How well do first-principles methods describe YbTaO4 (P2/c)?

### Net moment
| source | value | notes |
|---|---|---|
| r2SCAN | 0.167 μB/atom | calculated |
| expt. | 0.249 μB | saturation moment per atom, M' monoclinic, powder, isothermal magnetization up to 14 T |

### Volume
| source | value | notes |
|---|---|---|
| SevenNet-0+D3(BJ) (machine-learned potential) | 12.34 Å³/atom | calculated |
| PBEsol | 11.65 Å³/atom | calculated |
| r2SCAN | 11.89 Å³/atom | calculated |
| expt. | 11.96 Å³/atom | diffraction |